At the GGA-PBE level, MnN [Fm-3m] (remark: not the ground state) shows an electronic density of states near the Fermi level (within about 0.2 eV) of 0.599 states/eV per atom, a Fermi-surface average of v_F of 5.117 10⁵ m/s, a spin polarization near the Fermi level of -20.40 % and a maximum spin magnetic moment on a single atom of 2.464 Bohr magnetons. In the lab, MnN (θ, tetragonally distorted rocksalt, I4/mmm) shows an ordered moment of 3.3 μB (for Mn, 298 K, neutron powder diffraction).
At the GGA-PBEsol level, HfZrN2 [P-6m2, No. 187] (+0.75% biaxial strain parallel to (10-10)) shows a length of lattice vector c of 5.453 Å, a volumetric mass density of 10.57 g/cm^3, a mean nearest-neighbour (NN) spacing of 2.255 Å, a shortest Hf–neighbor distance in the first coordination shell of 2.247 Å, a longest Hf bond length in the first coordination shell of 2.263 Å and a strain perpendicular to the (10-10) plane of -0.414 %.
At the WC level, RuIr2Co [C2/m, No. 12] (-0.8% biaxial strain parallel to (001)) shows a calculated band-gap energy of 0.00 eV.
At the GGA-PBEsol level, WCrO6 [P4/mmm, No. 123] (under 3 GPa pressure) shows an electronic density of states near the Fermi level (within about 0.2 eV) of 0.421 states/eV per atom.
According to r²SCAN, ε-TiH2 (+1.6% biaxial strain parallel to (001)) has an atomic volume of 7.2 Å³/atom. As measured, unstrained TiH2 (I4/mmm) has a volume of 7.25 Å³/atom (diffraction).
At the GGA-PBEsol level, HfTa2C3 [Immm, No. 71] (biaxially strained by +2.25% in the (001) plane, cell otherwise fixed) shows a mean nearest-neighbour (NN) spacing of 2.265 Å, a shortest Ta–neighbor distance in the first coordination shell of 2.259 Å and a longest Ta bond length in the first coordination shell of 2.295 Å.
According to r²SCAN, PtInAl [F-43m] has a lowest zone-center optical phonon frequency (negative if imaginary) of 163.6 cm⁻¹.
At the GGA-PBE level, Ta2O5 [Cmmm, No. 65] ([100] axis strained uniaxially by +1.5%) shows a longest O bond length in the first coordination shell of 2.209 Å and an avg. transverse strain ε_T of -0.421 %.
According to GGA-PBEsol, rhombohedral CsGeCl3 (in the unit cell of CsGeBr3) has a Voigt–Reuss–Hill shear modulus of 4.94 GPa, a Young's modulus (Voigt–Reuss–Hill average) of 11.08 GPa, a stiffness matrix element C11 of 10.74 GPa, a stiffness matrix element C12 of 0.93 GPa and a stiffness matrix element C13 of 2.73 GPa.
According to GGA-PBE, C14 Laves phase NbFe2 [P6_3/mmc, No. 194] (in the ferromagnetic phase) has an atomic volume of 13.0 Å³/atom.
At the GGA-PBE level, La2PbSnO6 [R-3] shows an atomic volume of 16.6 Å³/atom.
At the r²SCAN+rVV10 level, MgGe2ZrO5 [P3m1, No. 156] (-0.75% biaxial strain parallel to (0001)) (remark: without LO-TO splitting) shows an ω_max(Γ) of 772 cm⁻¹.
According to GW (G₀W₀@PBE), 3C-SiC [F-43m, No. 216] has a calculated band-gap energy of 2.16 eV. When it is measured, the band gap is 2.4 eV (beta).
At the vdW-DF-C09 level, In2SeS [P-6m2, No. 187] (+2% biaxial strain parallel to (0001)) shows an atomic volume of 28.3 Å³/atom.
At the GGA-PBEsol level, La2RuAlO6 [P4/mmm, No. 123] shows an a of 3.853 Å, a length of lattice vector c of 7.691 Å, a volumetric mass density of 7.299 g/cm^3 and a mean nearest-neighbour (NN) spacing of 2.057 Å.
According to GGA-PBEsol, InAl3N4 [P3m1, No. 156] ([0001] axis strained uniaxially by -3.6%) has a lowest zone-center optical phonon frequency (negative if imaginary) of 94.52 cm⁻¹.
According to DFT-LDA, Ga7P6As [R3m] has a stiffness matrix element C13 of 41.08 GPa, a stiffness matrix element C33 of 180.3 GPa, a stiffness matrix element C44 of 48.66 GPa, a Voigt-Reuss-Hill Poisson ratio ν_VRH of 0.241, a H_V (empirical estimate) of 8.274 GPa and a longitudinal acoustic velocity (polycrystalline average) of 6.020 km/s.
At the GW (G₀W₀@PBE) level, TeCrO6 [Pm] shows a calculated band-gap energy of 2.53 eV.
According to PET-OMAD-S (machine-learned potential), In5As2Sb3 [R3m, No. 160] (under 2 GPa pressure) has an atomic volume of 30.7 Å³/atom.
According to GFN1-xTB (tight binding), WMo3S6Se2 [Cm, No. 8] (under 3 GPa pressure) (remark: doubtful: it relaxed to a cell whose proportions differ from the given one's by over 8%) has a m_e* of 0.99 m_0.
At the GGA-PBEsol level, SnSi2O6 [C222, No. 21] (remark: doubtful) shows a harmonic average of the effective mass of holes over crystal directions of 2.030 m_0.
At the GGA-PBE level, HfWO5 [I4mm, No. 107] (remark: doubtful) shows a harmonic average of the effective mass of holes over crystal directions of 1.639 m_0.
According to r²SCAN, W7Co [C2/m, No. 12] (in the unit cell of W7Mo) has an electronic density of states near the Fermi level (within about 0.2 eV) of 0.466 states/eV per atom, a spin polarization near the Fermi level of -6.02 % and a maximum spin magnetic moment on a single atom of 1.938 Bohr magnetons.
At the GGA-PBE level, VAl3N [Pm-3m, No. 221] (remark: doubtful) shows an electronic density of states near the Fermi level (within about 0.2 eV) of 0.790 states/eV per atom.
At the HSE level, Ca2Cr2O5 [Pbam] (+2% biaxial strain in the (001) plane, other dimensions held) (remark: not the ground state) shows a magnetic moment of 0.67 Bohr magnetons per atom.
At the GGA-PBEsol level, AuInAsCl [R3m, No. 160] (remark: doubtful: the gap is so narrow that the bands may be crossed or inverted) shows a calculated lowest direct band-gap energy E_dir of 0.051 eV.
According to WC, ZrPtSi2 [Pmc2_1, No. 26] ([010] axis strained uniaxially by +2%) has an electronic density of states near the Fermi level (within about 0.2 eV) of 0.491 states/eV per atom.
At the r²SCAN+rVV10 level, Ca2SO [P4/mmm, No. 123] shows a m_e* of 0.41 m_0.
According to HSE03, Ag3CuI4 [P-43m, No. 215] (+2.4% biaxial strain parallel to (110)) has a calculated lowest direct band-gap energy E_dir of 2.151 eV.
At the LAK level, InBN2 [P3m1, No. 156] shows an atomic volume of 10.9 Å³/atom.
At the GGA-PBE level, TiGeSi [Fdd2, No. 43] (under 3 GPa pressure) shows an electronic density of states near the Fermi level (within about 0.2 eV) of 0.367 states/eV per atom.
At the r²SCAN level, Hf2Ti3N5 [C2/m, No. 12] ([001] axis strained uniaxially by +0.75%) shows an electronic density of states near the Fermi level (within about 0.2 eV) of 0.379 states/eV per atom, an E(ε) − E(0) of 0.642 meV/atom and a uniaxial tensile stress (negative in compression) of 2.801 GPa.